| formula | space group | method | remark | result | experiment |
|---|---|---|---|---|---|
| stillwellite-type SrBAsO5 | - | GW (G0W0 from r2SCAN) | - | computed least direct gap 7.03 eV; quasiparticle weight at valence top 0.81; quasiparticle weight at conduction bottom 0.85; computed band gap with spin-orbit coupling 7.03 eV; computed least direct gap with spin-orbit coupling 7.03 eV | - |
| NaGa2PaBr8 | P2/m | HSE06 | - | computed least direct gap 1.54 eV; computed band gap with spin-orbit coupling 1.33 eV; computed least direct gap with spin-orbit coupling 1.35 eV | - |
| C7H5O2Cl | P2_1 | HSE06 | - | computed least direct gap 3.46 eV; computed band gap with spin-orbit coupling 3.45 eV | - |
| K3TeO3F3 | R3 | HSE06 | - | computed least direct gap 4.74 eV; computed band gap with spin-orbit coupling 4.73 eV; computed least direct gap with spin-orbit coupling 4.75 eV | - |
| ZnTiF6 | Fm-3m | r²SCAN | - | computed least direct gap 4.74 eV | - |
| Ba2ScHO3 | P4/nmm | r²SCAN | - | computed least direct gap 4.15 eV | - |
| Se2O3F2 | P-1 | HSE06 | - | computed least direct gap 5.30 eV; computed band gap with spin-orbit coupling 5.13 eV | - |
| LiErS2 | R-3m | HSE06 | 4f levels left out | computed least direct gap 4.08 eV | - |
| SiO2 | Imma | HSE06 | - | computed least direct gap 7.17 eV; computed band gap with spin-orbit coupling 7.17 eV | SiO2 (P42/mnm): optical gap = 8.75 eV (single crystal, 290 K, optical absorption threshold); SiO2 (phase not stated): band gap = 9.0 eV (indirect) |
| Ge3As2Se6 | R-3m | GW (G0W0 from r2SCAN) | - | computed least direct gap 0.53 eV; quasiparticle weight at valence top 0.77; quasiparticle weight at conduction bottom 0.77; computed band gap with spin-orbit coupling 0.48 eV; computed least direct gap with spin-orbit coupling 0.48 eV | - |
| CsZnUS3 | Cmcm | HSE06 | - | computed least direct gap 0.96 eV | - |
| RbZnNpTe3 | Cmcm | HSE06 | - | computed least direct gap 1.52 eV | - |
| Na2CeSbTe4 | P2/m | HSE06 | - | computed least direct gap 1.81 eV | - |
| Ag4PdF7 | P1 | HSE06 | - | computed least direct gap 1.47 eV | - |
| AgFe2I2Br6 | P-1 | HSE06 | - | computed least direct gap 1.10 eV; computed band gap with spin-orbit coupling 1.00 eV | - |
| NaGaSn2Br6 | R3 | r2SCAN+rVV10 | - | computed least direct gap 2.67 eV; computed band gap with spin-orbit coupling 2.41 eV | - |
| Ag4ScF7 | C2/m | HSE06 | - | computed least direct gap 2.72 eV; computed band gap with spin-orbit coupling 2.57 eV | - |
| AuIn5S8 | F-43m | GW (G0W0 from HSE06) | - | computed least direct gap 1.01 eV; quasiparticle weight at valence top 0.76; quasiparticle weight at conduction bottom 0.79; computed band gap with spin-orbit coupling 0.85 eV; computed least direct gap with spin-orbit coupling 0.99 eV | - |
| CuAuSe4 | P2_1/m | HSE06 | - | computed least direct gap 1.15 eV; computed band gap with spin-orbit coupling 0.51 eV; computed least direct gap with spin-orbit coupling 1.17 eV | optical gap = 0.52 eV (roughly, at room temperature, by diffuse reflectance) |
| BiGeTe3 | P-31m | HSE06 | - | computed least direct gap 0.76 eV; computed band gap with spin-orbit coupling 0.08 eV; computed least direct gap with spin-orbit coupling 0.08 eV | - |
| Cs2NpBr4F2 | C2/m | HSE06 | - | computed least direct gap 3.26 eV | - |
| K2PbVCl8 | P2/m | HSE06 | - | computed least direct gap 1.36 eV; computed band gap with spin-orbit coupling 1.25 eV | - |
| BiInTe | Pnma | GW (G0W0 from r2SCAN) | - | computed least direct gap 1.04 eV; quasiparticle weight at valence top 0.77; quasiparticle weight at conduction bottom 0.78; computed band gap with spin-orbit coupling 0.51 eV; computed least direct gap with spin-orbit coupling 0.54 eV | - |
| SrCa2WN4 | Pbca | HSE06 | - | computed least direct gap 3.72 eV; computed band gap with spin-orbit coupling 3.71 eV; computed least direct gap with spin-orbit coupling 3.72 eV | - |